Computed values

ZnBaF₄ [Cmc2₁] by r2SCAN+rVV10 => cell volume per atom 14.5 Å^3/atom; vs measured: volume 14.87 Å³/atom (200 K, diffraction)